DFT results

[r2SCAN] LaB3N (#139): magnetic moment = 0.00 μB per atom
[r2SCAN] LiBa2Y2Os6Si6 (#139): magnetic moment = 0.00 μB per atom
[r2SCAN] GeSi2N4 (#148): magnetic moment = 0.00 μB per atom
[r2SCAN+U+rVV10] GeV2F12 (#4) (remark: the magnetic order is undecided): magnetic moment = 0.13 μB per atom
[rev-vdW-DF2] Bi2OS2 (P4/nmm): magnetic moment = 0.00 μB per atom
[r2SCAN] Mg12TeS11 (#65): magnetic moment = 0.00 μB per atom
[r2SCAN] nickel(II) titanate (#12) (remark: the magnetic order is undecided): magnetic moment = 0.40 μB per atom [experiment: NiTiO3 (R-3): saturation moment per atom = 0.446 μB (in a saturating field, 1.5 K, pulsed-field magnetisation)]
[r2SCAN] Fe7Co12Si5 (#12): magnetic moment = 1.65 μB per atom
[r2SCAN] CuInHfS3 (#63): magnetic moment = 0.00 μB per atom
[HSE06] silicon disulfide (#224): magnetic moment = 0.00 μB per atom
[r2SCAN] Ti4V2C5 (#12): magnetic moment = 0.00 μB per atom
[r2SCAN] Ni3Pt8Cu (P-3m1): magnetic moment = 0.00 μB per atom